Ag2MgSiTe4 [I-4], temperature: 600, bands: hse06, carriers: electrons, doping: 19; phonons at Γ and the response to a field (r2SCAN+rVV10); static permittivity, as AMSET was given it 9.7; polar phonon's effective energy 24 meV
BaNbO3 [P23, #195]; DFT-r2SCAN; volume 15.3 Å³/atom; vs expt.: BaNbO3 (Pm-3m): volume = 13.18 Å³/atom (diffraction)
NbVTe2Cl6O2F8 [Cm, #8]; r2SCAN+rVV10; bulk modulus 22 GPa
Bi2O3 [Pa-3, #205]; DFT-r2SCAN; net moment 0.00 μB/atom
Nb6InSi [F4132, #210]; PBEsol with the coupling to phonons; Sommerfeld coefficient γ 71.05 mJ/(mol K²)
La2FeRhO6 [P21/c]; r2SCAN+U; largest atomic moment 3.92 μB; magnetisation 0.00 T; lead of parallel spins over the best other order -13 meV per magnetic atom
NiAlSi [Ima2]; r2SCAN, from the optical spectrum; plasma energy of the free electrons 6.11 eV
delafossite AuAlO2 [R-3m, #166], temperature: 300; DFT-r2SCAN; lattice thermal conductivity along c at 300 K by the Boltzmann equation in r2SCAN 35.23 W/(m K)
HfTi2Nb4Mo [C2/m], (001) surface; DFT-r2SCAN; surface energy 2.33 J/m2
RbZnAuTe2 [Cmme, #67]; DFT-HSE06; calculated band gap 2.16 eV
MnCoSi4 [Cmce, #64]; DFT-r2SCAN; volume 12.4 Å³/atom
Cu8H [P-3m1]; r2SCAN, from the optical spectrum; plasma energy of the free electrons 8.01 eV
SmNiGe3 [Cmmm]; DFT-r2SCAN; shear modulus 72 GPa; Young's modulus 176 GPa
InGa [P4/mmm, #123]; DFT-PBEsol; net moment 0.00 μB/atom
tetrahedral LiFeO2; HSE06, on the structure from r2SCAN+U, of the electrons alone, at long wavelengths; birefringence 0.094; refractive index 1.963; vs expt.: LiFeO2 (phase not stated): refractive index = 2.4 (at 589 nm)
ZrSe2 [R-3m, #166]; DD-r2SCANH with spin-orbit coupling; calculated band gap 0.94 eV; vs expt.: ZrSe2 (C6 (CdI2 type), P-3m1): optical gap = 1.2 eV (298 K)
Mg2Ag3In [P-3m1]; DFT-r2SCAN; net moment 0.00 μB/atom
Ni4Pt [I4/m, #87], (110) surface plane; DFT-r2SCAN; surface energy 2.47 J/m2
AgGaI4 [I-4, #82], gap: HSE06, wavelength: 193, period: 100, width: 30, height: 150; Meep, on r2SCAN with the gap of HSE06; wire grid's extinction ratio at 193 nm 36.5 dB; wire grid's transmittance at 193 nm 28 %
LaYO2(O2) [Cm, #8]; DFT-r2SCAN; calculated least direct gap 4.36 eV
DyBiO4 [I41/a]; DFT-HSE06; volume 13.1 Å³/atom
SnTa2O6 [Cm, #8]; DFT-HSE06; calculated least direct gap 3.64 eV; calculated band gap with spin-orbit coupling 3.48 eV
Lu2MoO6 [P2/c, #13]; r2SCAN+U; shear modulus 80 GPa; Young's modulus 209 GPa
Pb4Ta6O19 [I23, #197], (211) surface plane; DFT-r2SCAN; surface energy 0.80 J/m2
TiPt5Hg2 [P4/mmm, #123]; DFT-r2SCAN; calculated band gap 0.00 eV
A15 Mo3Ge; DFT-r2SCAN; calculated band gap 0.00 eV; vs expt.: band gap = 0 eV (A15, a metal, no gap)
BaTa2Se4 [Pbcm], temperature: 600, bands: hse06, carriers: holes, doping: 19; strained cells' stresses (r2SCAN); longitudinal modulus, as AMSET was given it 116 GPa
Ag2SiO3 [Cmc21, #36]; DFT-r2SCAN; energy of formation -1.55 eV/atom
SrGe5(P2Se6)3 [Pc, #7]; r2SCAN+rVV10; density 4.47 g/cm³; energy above competing phases 50 meV/atom; cohesive energy 3.39 eV/atom
Ga2Te5 [I4/m, #87], temperature: 300; r2SCAN+rVV10; lattice thermal conductivity in its best direction at 300 K by the Boltzmann equation in r2SCAN 4.31 W/(m K); mean lattice thermal conductivity with one isotope of each element at 300 K by the Boltzmann equation in r2SCAN 3.18 W/(m K); share of the heat-carrying phonons' scattering that is by four-phonon collisions at 300 K by the Boltzmann equation in r2SCAN 7.9 %; free path beyond which half of the heat is carried at 300 K by the Boltzmann equation in r2SCAN 59.6 nm; lattice thermal conductivity along a at 300 K by the Boltzmann equation in r2SCAN 2.54 W/(m K); lattice thermal conductivity along b at 300 K by the Boltzmann equation in r2SCAN 2.54 W/(m K)
ScHTe [P-6m2]; DFT-r2SCAN; shear modulus 57 GPa; Young's modulus 138 GPa
Y2NF3 [P-4m2, #115]; DFT-r2SCAN; density 5.03 g/cm³; energy above competing phases 105 meV/atom; cohesive energy 6.15 eV/atom